crystal	space group	system	measured	method	remark	result
Mg2ZrN2	P-3m1, no. 164	-	-	r²SCAN with the coupling to phonons	-	Sommerfeld coefficient γ in r2SCAN, with any correction for spin-orbit coupling 3.63 mJ/(mol K²)
FeSi4P4	P1, no. 1	-	-	r²SCAN	-	volume 15.9 Å³ per atom
Sc2GaSn3	Amm2	-	-	r²SCAN	-	calculated band gap 0.00 eV
Sc5Sb4S	I4/mmm, no. 139	-	-	the Boltzmann equation for a metal (on r²SCAN's electron-phonon coupling, with PBEsol's spin-orbit correction)	-	mean free path of electrons at 300 K in r2SCAN, with any correction for spin-orbit coupling 5.4 nm; phonon-limited resistivity at 300 K 88.64 μΩ cm; resistivity at 300 K of a square wire 8 nm wide in r2SCAN, with any correction for spin-orbit coupling 117.0 μΩ cm; Drude lifetime of the electrons at 300 K in r2SCAN, with any correction for spin-orbit coupling 8.0 fs; ratio of the highest to the lowest resistivity by direction in r2SCAN, with any correction for spin-orbit coupling 1.48; phonon-limited resistivity at 300 K along the best direction in r2SCAN, with any correction for spin-orbit coupling 79.04 μΩ cm
CaGeSe2	Pm, no. 6	-	-	r²SCAN+rVV10	-	density 4.50 g/cm³; energy above competing phases 37 meV/atom; cohesive energy 4.17 eV/atom
Bi2FeGaO6	R3, no. 146	(02-21) facet	-	r²SCAN+U	-	surface energy 0.95 J/m²
Na2CuGaO4	P2/m, no. 10	-	-	r²SCAN+U	-	formation energy -1.61 eV per atom
GeSiSe3	P2_1/c, no. 14	-	-	r²SCAN, of the electrons alone, at long wavelengths	-	birefringence 0.379; refractive index 2.833
Ti5Bi	P-62m, no. 189	-	-	r²SCAN+rVV10	-	formation energy -0.03 eV per atom
Ti3Ni13	P4/mmm, no. 123	(100) facet	-	PBEsol	-	surface energy 2.73 J/m²
Ta3Te2	I4/mmm, no. 139	-	-	rev-vdW-DF2	-	net magnetic moment 0.00 μB per atom
RhTh3Te2	P4/mmm	-	-	r²SCAN, intrinsic part, bands filled at 300 K	without its moments	spin Hall conductivity in r2SCAN with the spin along its own flow 21 ħ/e S/cm; spin Hall conductivity in r2SCAN -400 ħ/e S/cm
Fe2Co2Al7	C2/m, no. 12	-	-	r²SCAN, for the best-conducting or the mean polarisation	above a zero of ε1 at 0.75 eV that is too damped to count	energy of the lowest plasmon for the best-conducting or the mean polarisation 18.56 eV
Ba3CrO5	I4/mcm, no. 140	-	-	r²SCAN+U	-	shear modulus 38 GPa; Young's modulus 99 GPa
NbAs3O8	Pc, no. 7	-	-	r²SCAN+rVV10	-	density 5.19 g/cm³; energy above competing phases 67 meV/atom; cohesive energy 4.93 eV/atom
L12 YPt3	-	-	-	the Boltzmann equation for a metal (on r²SCAN's electron-phonon coupling, with PBEsol's spin-orbit correction)	-	mean free path of electrons at 300 K in r2SCAN, with any correction for spin-orbit coupling 9.2 nm; phonon-limited resistivity at 300 K in r2SCAN, with any correction for spin-orbit coupling 17.54 μΩ cm; resistivity at 300 K of a square wire 8 nm wide in r2SCAN, with any correction for spin-orbit coupling 29.2 μΩ cm; Drude lifetime of the electrons at 300 K in r2SCAN, with any correction for spin-orbit coupling 13.3 fs; ratio of the highest to the lowest resistivity by direction in r2SCAN, with any correction for spin-orbit coupling 1.00; phonon-limited resistivity at 300 K along the best direction in r2SCAN, with any correction for spin-orbit coupling 17.54 μΩ cm
Zr5Ga3	P6_3/mcm, no. 193	-	-	r²SCAN	the magnetic order is undecided	largest atomic moment 0.24 μB; magnetisation 0.09 T; size of the spin polarisation at Fermi level 13 %; lead of parallel spins over the best other order 6 meV per magnetic atom
SrLa2Se4	I-42d, no. 122	temperature: 600, carriers: electrons, doping: 19	-	AMSET, without screening, in r²SCAN with spin-orbit coupling	-	mobility of electrons at 600 K by AMSET 4 cm²/(V s); Seebeck coefficient with 10¹⁹ electrons per cm³ at 600 K by AMSET -458 μV/K; peak power factor with electrons at 600 K by AMSET 6.9 μW/(cm K²)
CaZnAl3	I4mm	-	-	r²SCAN	-	volume 19.7 Å³ per atom
CaPd3O4	Pm-3n, no. 223	-	-	r²SCAN, with independent particles	-	film's extinction coefficient k at 193 nm 1.34; film's refractive index n at 193 nm 1.85
Ca3MoO6	R-3, no. 148	-	-	first-order quasi-harmonic phonons in HSE06 (with r²SCAN's k-mesh correction)	-	volume at 300 K with vibrations by HSE06 13.94 Å³ per atom; share of the positive part of the expansion at 300 K that modes with a negative Grüneisen parameter cancel, by HSE06 1 %
Mg2SeS	P-4m2, no. 115	-	-	r²SCAN+rVV10, from the elastic constants	-	longitudinal sound speed of a polycrystal 5.43 km/s; shear sound speed of a polycrystal 2.62 km/s; Debye temperature from the elastic constants 298 K
GaCrO3	C2/c, no. 15	-	-	Boltzmann equation in r²SCAN+U	without scattering by spins	ratio of the best direction's lattice thermal conductivity to the worst's at 300 K by the Boltzmann equation in r2SCAN+U 1.24; lattice thermal conductivity in its worst direction at 300 K by the Boltzmann equation in r2SCAN+U 15.01 W/(m K); mean lattice thermal conductivity in r2SCAN+U at 300 K 16.4 W/(m K)
BiSb3Te6	R3m, no. 160	-	BiSb3Te6 (alloy, R-3m): bulk modulus = 39 GPa (ultrasonic pulse-echo)	r²SCAN+rVV10	-	bulk modulus 31 GPa
rock-salt CaO	-	temperature: 300, carriers: electrons, doping: 19	-	AMSET in r²SCAN	-	mobility of electrons at 300 K by AMSET 68 cm²/(V s); Seebeck coefficient with 10¹⁹ electrons per cm³ at 300 K by AMSET -286 μV/K; peak power factor with electrons at 300 K by AMSET 19.8 μW/(cm K²)
AgMg2InS4	Pmn21	temperature: 300, mass of: Mg, mass: 63.5	-	Boltzmann equation in r²SCAN, with Mg's mass set to 63.5	-	mean lattice thermal conductivity at 300 K by the Boltzmann equation in r2SCAN, with one element's mass changed 2.94 W/(m K); lattice thermal conductivity in its best direction at 300 K by the Boltzmann equation in r2SCAN, with one element's mass changed 3.11 W/(m K); lattice thermal conductivity in its worst direction at 300 K by the Boltzmann equation in r2SCAN, with one element's mass changed 2.60 W/(m K); ratio of the best direction's lattice thermal conductivity to the worst's at 300 K by the Boltzmann equation in r2SCAN, with one element's mass changed 1.19; mean lattice thermal conductivity with one isotope of each element at 300 K by the Boltzmann equation in r2SCAN, with one element's mass changed 2.97 W/(m K); mean width of the phonons, as a share of their frequency, at 300 K by the Boltzmann equation in r2SCAN, with one element's mass changed 1.71 %
CuIn2PSe2	I-4m2, no. 119	(001) facet	-	r²SCAN+rVV10	may be polar	surface energy 1.15 J/m²
BaHgO2	R-3m, no. 166	-	-	HSE06	-	calculated band gap 3.98 eV
Na4Cu3FeO8	R-3m, no. 166	-	-	r²SCAN+U	-	largest atomic moment 4.01 μB; magnetisation 0.00 T; lead of parallel spins over the best other order -2 meV per magnetic atom
Cu2Al2Se3S	C2, no. 5	-	-	r²SCAN+rVV10	-	formation energy -0.79 eV per atom
Zn3BeSe4	I-42m, no. 121	temperature: 300, grain: 20	-	r²SCAN	-	lattice thermal conductivity along c at 300 K by the Boltzmann equation in r2SCAN 14.60 W/(m K)
Ti2Ge	P6_3/mmc, no. 194	-	-	r²SCAN+rVV10	-	density 6.01 g/cm³; energy above competing phases 59 meV/atom; cohesive energy 5.26 eV/atom; states at Fermi level 0.09 per eV per atom